Computed values

Hg4Sn2S5Te [P3m1] by DFT-PBE -> density of states N(E) averaged over approximately E_F ± 0.4 eV 0.264 states/eV per atom
ScAlN₂ [P3m1, #156], +1.2% uniaxial strain along [11-20] by GW (G₀W₀@PBE) -> calculated bandgap 4.07 eV
Pb₄S₂TeSe [Pm, #6] by DFT-r2SCAN -> calculated bandgap 0.63 eV
SiP, sheet, on the lattice of GeP by PBE0@PBE -> valence band maximum below the vacuum level 6.40 eV
CaCu5-type NdPt₅ by SevenNet-l3i5 (machine-learned potential) -> mean atomic volume 18.9 Å³/atom; vs experimental value: volume 18.12 Å³/atom (diffraction)
Y₂Cl₃Br₃ [Pm, #6] by PET-MAD-S 1.6 (machine-learned potential) -> lowest zone-center optical phonon frequency (negative if imaginary) 50.04 cm⁻¹
LiInW₂O₈ [C2/c, #15] by DFT-PBEsol -> calculated E_g^dir 3.173 eV
FePtPdNi [Pmmm, #47], -2.4% biaxial strain in the (010) plane by DFT-PBE -> net spin moment 1.18 μB/atom